Within MACE-MPA-0 (machine-learned potential), Ta₁₂Os₃Ru in I4/mmm is found to have a heat of formation of -0.3 eV/atom.
Within OFR2, La₄Al₃In in C2/m is found to have a theoretical electronic band gap of 0.0 eV.
Within PET-MAD-S 1.6 (machine-learned potential), Mg4Zn2Se5Te in P3m1 is found to have an atomic volume of 26 Å^3/atom.
Within DFT (PBEsol), Pb2Ge3 in R3m (on the lattice of Sn2Ge3) is found to have a density of states within about 0.2 eV of the Fermi energy of 0.143 states/eV per atom.
Measurements on Zn2TiO4 (Fd-3m) find a formation enthalpy of -393.1 kcal/mol (298 K). Zn2TiO4 in I4/mmm was studied in RPA@r²SCAN, where its heat of formation equals -2.0 eV/atom.
FeC4N6 in P42/mnm was studied in DD-RSH-CAM, where its theoretical electronic band gap equals 5.6 eV.
HgIn₄P₄Se in R3m was studied in PET-OMat-S (machine-learned potential), where its heat of formation equals -0.2 eV/atom.
Within GFN1-xTB (tight binding), Ag₈Al in I4/mmm is found to have a C44 of 26.30 GPa, a Voigt-Reuss-Hill Poisson ratio ν_VRH of 0.419, a polycrystalline longitudinal sound velocity of 3.740 km s⁻¹, a transverse acoustic velocity v_T in polycrystalline form of 1.397 km s⁻¹ and a θ_D from elastic constants of 178.3 K.
Cu2CdHfSe4 in P1 was studied in DFT (PBEsol), where its relative energy E_rel (reference: I4̄2m ordering) equals 60.16 meV atom⁻¹.
Y2ScInP4 in I-4m2 was studied in GAM (remark: doubtful: it includes the strain energy of another functional's geometry), where its heat of formation equals -0.6 eV/atom.
Within LAK, Hf₆Al₂O in P3̄m1 (on the lattice of Ti6Al2O) is found to have a density of states within about 0.2 eV of the Fermi energy of 0.692 states/eV per atom.
Sr₂MgBr₆ in C2/m was studied in DFT (LDA), where its hole effective mass (harmonic mean over directions) equals 1.339 m_e.
As measured, Al2SiO5 (Pnnm) at ambient pressure has a volume of 10.69 Å³/atom (diffraction). andalusite (Al₂SiO₅) (at 4 GPa) was studied in rigid-ion Morse (force field), where its atomic volume equals 10 Å^3/atom.
Ti2TaCo in Ama2 was studied in SevenNet-0 (machine-learned potential), where its softest optical mode frequency at q = 0 (negative if unstable) equals 74.68 cm-1.
Within DFT (r2SCAN), Ba₆Se₄S in C2/m is found to have a shortest bond length from S to its first coordination sphere of 3.220 Å and a maximum first-shell S–neighbour separation r_max of 3.255 Å.
MnCoCu₂Te₄ in P4̄2m was studied in DFT (PBEsol), where its total magnetic moment per atom equals 0.0 μB per atom.